MnSe [R-3m]; LDA; mean atomic volume: 18 Å³/atom [expt.: MnSe (P63mc): volume 24.70 Å³/atom (diffraction)]